Simulation summary

## 2H-cadmium diiodide (space group No. 164)
PBEsol+D3(BJ) results
atomic volume: 33 Å^3/atom
measured: CdI2 (P3m1): volume 35.47 Å³/atom (diffraction)

## germanium(IV) selenide (GeSe₂) (space group No. 122), (110) slab, 6.4 Å thick film
DFT (LDA) results
ionisation energy: 5.9 eV

## MoReS₄ (space group No. 51)
LDA (VWN) results
D(E) averaged from about 0.4 eV below to about 0.4 eV above E_F: 0.412 states/eV per atom

## MgO₆Zn₅ (space group No. 156)
DFT-PBEsol results
unit-cell edge length a: 3.246 angstrom
c: 15.59 angstrom

## BiSbSe₃ (space group No. 160), 2D form, 1-layer
PBEsol+D3 results
formation enthalpy: -0.3 eV atom⁻¹

## ordered Sn₀.₅Ge₀.₂₅Si₀.₂₅ (space group No. 12), (110) slab, 18.3 Å thick hydrogen-passivated film
DFT (r2SCAN) results
ionisation energy: 4.7 eV

## C₃Ta₂V (space group No. 15), (010) slab, 9.3 Å thick film
DFT-PBEsol results
avg. NN distance r_NN: 2.106 angstrom
slab thickness d between the centres of the outermost atoms: 7.781 angstrom
minimum atomic pair distance r_min: 1.998 angstrom

## WS2, neutral W vacancy in a sheet, under +1.2% of biaxial strain in its plane, 36-atom cell, W-rich
DFT-PBE results
formation energy: 6.6 eV

## zhangpeishanite (BaClF), (100) slab, 4.4 Å thick film
DFT-PBE results
avg. NN distance r_NN: 2.723 angstrom
slab thickness d between the centres of the outermost atoms: 3.044 angstrom
minimum atomic pair distance r_min: 2.563 angstrom

## N₂NbSY (space group No. 187)
HSE06@PBE results
calculated smallest direct gap: 1.440 eV

## AsGaILi (space group No. 160), (11-20) slab, 10.4 Å thick film
PBE+D3 results
remark: doubtful: it includes the strain energy of another functional's geometry
E_surf: 0.5 J/m^2

## CdHg₅S₆ (space group No. 157)
DFT-PBEsol results
calculated band gap: 0.0 eV

## Ga2Al3Sb5 (space group Cm), (11-20) surface, 8.7 Å film
DFT-PBEsol results
E_surf: 0.6 J/m^2

## CaCu2Pt3 (space group Cmmm)
WC results
D(E) averaged from about 0.4 eV below to about 0.4 eV above E_F: 0.623 states/eV per atom

## CdGa₂GeN₄ (space group No. 82), neutral Ga vacancy (site 1 of 2), supercell size: 32 atoms
DFT-PBEsol results
remark: doubtful
net spin magnetic moment per cell: 0.998 μB

## NbS₈W₃ (space group No. 8), 2D form, 2 ML
DFT (r2SCAN) results
D(E) averaged from about 0.2 eV below to about 0.2 eV above E_F: 0.294 states/eV per atom

## ordered Ni₂Ge₀.₂₅Si₀.₇₅ (space group No. 6), Au substitutional on Ni (site 7 of 8), x_Au = 12.5%
DFT-PBE results
unit-cell edge length a: 5.195 angstrom
b-axis length: 3.794 angstrom
c: 7.365 angstrom
mean dopant–neighbour distance over the 13 closest atoms: 2.722 angstrom
relative variation of the volume per atom: 6.834 %

## Al₂GaInSb₄ (space group No. 121), neutral Ga-on-Al antisite defect, 32-atom supercell, elemental reference states
SCAN results
remark: doubtful: it includes the strain energy of another functional's geometry
formation energy: 0.2 eV

## ordered Ge₀.₅Si₂.₅N₄ (space group No. 6), C substitutional on N (site 7 of 8), 1/16 substitution
DFT (r2SCAN) results
unit-cell edge length a: 7.695 angstrom
b-axis length: 2.952 angstrom
c: 7.683 angstrom
mean dopant–neighbour distance over the 3 closest atoms: 1.821 angstrom
relative variation of the volume per atom: 1.345 %

## GeBi2Te4 (space group R-3m), sheet, 2 layers
rev-vdW-DF2 results
cleaving energy: 0.3 J/m^2

## TlBiSeTe (space group R3m), (11-20) surface, 8.7 Å film
PBE+D3(BJ) results
remark: doubtful: it includes the strain energy of another functional's geometry
E_surf: 0.5 J/m^2

## LiLaSnP2 (space group Pmmm), neutral Sn vacancy, 30-atom cell
DFT (r2SCAN) results
D(E) averaged from about 0.4 eV below to about 0.4 eV above E_F: 0.291 states/eV per atom

## Al₂GaTl (space group No. 10)
DFT-PBE results
remark: doubtful: it includes the strain energy of another functional's geometry
excess enthalpy over a mechanical mixture of R-3m GaAl and R-3m TlAl: 56.82 meV per atom

## B1 aluminium nitride, (110) slab, 21.5 Å thick film
DFT-PBEsol results
electron affinity (EA): 3.3 eV
measured: AlN (phase not stated): electron affinity 1.9 eV (clean surface, approximate)